Simulation summary

Ni3PdInBi [P-6m2] by PBEsol => lowest zone-center optical phonon frequency (negative if imaginary) -37.73 cm-1
TiMo2TaSi4 (titanium molybdenum tantalum silicide) [No. 25], -2.4% equibiaxial strain in (100) by HSE06 => calculated band gap Eg 0.00 eV
LuMn2Sn2 [I4/mmm] by MS-PBEl (remark: not the ground state; doubtful: it includes the strain energy of another functional's geometry) => heat of formation -0.14 eV/atom
NiS2F2 [No. 12] by r2SCAN+rVV10 => lattice parameter a 6.515 Å, b 3.019 Å, cell parameter along the c axis 7.753 Å, ρ_calc 3.509 g/cm^3, mean nearest-neighbor separation 1.944 Å, lattice angle β of the conventional cell 93.58 °
WMo2S3Se3 [No. 8] by GFN1-xTB (tight binding) (remark: doubtful: it relaxed to a cell whose proportions differ from the given one's by over 8%) => CBM effective mass 1.01 mₑ
Mg-Mn-Ir-Pt compound MgMnIrPt [No. 216] by rMS-RPBEl (remark: not the ground state) => net spin moment 1.06 μB per atom
beta-aluminum titanate by vdW-DF-C09 => CBM effective mass 2.36 mₑ
SrSnNb2O6 [R3m], at 4 GPa by r2SCAN => V/N 13.8 A^3/atom
Rb2TeBr2Cl2I2 [C2/m], -3% uniaxial strain along [010] by GW (G0W0@PBEsol) => calculated lowest direct band-gap energy E_dir 3.580 eV
Fe3Al2Ge (iron aluminum germanide) [No. 164], constrained to the Fe3Al2Si lattice by PBEsol+DMFT => maximum PM-phase persistent d-shell moment 0.327 μB, instantaneous d-shell moment (maximum over sites) 1.641 μB, quasiparticle mass enhancement 1/Z 1.456
C10H12N2 [No. 2] by PET-OMat-S+D3(BJ) (machine-learned potential) (remark: doubtful: it relaxed to a cell whose proportions differ from the given one's by over 8%) => lowest zone-center optical phonon frequency (negative if imaginary) 11.19 cm-1
AuScO2 (gold scandium oxide) [No. 166] by HSE06 => calculated band gap Eg 2.95 eV
Li10Zn4O9 [P42/nmc], +1.5% biaxial strain in the (001) plane, other dimensions held by SG4 => hole eff. mass (directional harmonic avg.) 1.652 mₑ
Rh-Ni-Al compound RhNi3Al4 [No. 123] by HSE06 (remark: without LO-TO splitting) => ω_max(Γ) 399 cm-1
Rb3CoH6 [Fm-3m], +1.2% biaxial strain in the (111) plane by TASK => calculated band gap Eg 2.94 eV
Br (bromine) [No. 12] by rVV10 => V/N 32.1 A^3/atom [experiment: Br (Cmce): volume = 33.99 Å³/atom (250 K, diffraction)]
Pd6MnNiS8 (palladium manganese nickel sulfide) [No. 10], +0.5% uniaxial deformation along [100] by HSE06 => calculated band gap Eg 0.00 eV
BaNbP2O8 [No. 164] by r2SCAN => lattice parameter a 5.245 Å, cell parameter along the c axis 7.404 Å, ρ_calc 3.956 g/cm^3, mean nearest-neighbor separation 1.682 Å
Hf4MoS8Te2 [No. 156] by rVV10 (remark: without LO-TO splitting) => ω_max(Γ) 323 cm-1
Bi3S3O2 [I4/mmm] by evGW@r2SCAN => calculated band gap Eg 0.79 eV
TiScBr6 (titanium scandium bromide) [No. 148] by rVV10 => calculated band gap Eg 0.00 eV
LuAuSnS3 (lutetium gold tin sulfide) [No. 63] by PBEsol => hole eff. mass (directional harmonic avg.) 0.364 mₑ
Ni-Co-Al compound Ni2CoAl4 [No. 166] by SOGGA => calculated band gap Eg 0.00 eV
BiNi2GaO6 [R3], -1.2% biaxial strain in the (11-20) plane by HSE06 => V/N 10.5 A^3/atom
CaMg5Se6 (calcium magnesium selenide) [No. 12] by PBEsol => heat of formation -1.38 eV/atom
AlRhCu2Ni2 [Imm2] by PBEsol => V/N 11.9 A^3/atom
Pb4Sn3S6Se [Cm], -1% uniaxial strain along [010] by PET-OMAD-S (machine-learned potential) => V/N 25.1 A^3/atom
Pb2CdSn2S5 [R-3m] by r2SCAN => calculated band gap Eg 0.46 eV
ordered Hf0.5Ti0.5Se2 [No. 12] by r2SCAN+D3(BJ) (remark: doubtful: the gap is so narrow that the bands may be crossed or inverted) => calculated lowest direct band-gap energy E_dir 0.073 eV
TiAg3 [Fm-3m] by r2SCAN => density of states within about 0.2 eV of the Fermi energy 0.919 states/eV per atom, mean Fermi velocity ⟨vF⟩ 3.142 10⁵ m/s
Co-Al compound Co5Al3 [No. 65] by PBEsol => heat of formation -0.40 eV/atom
ordered HfSn0.5Ge0.5O4 [No. 65] by PBEsol => CBM effective mass 0.34 mₑ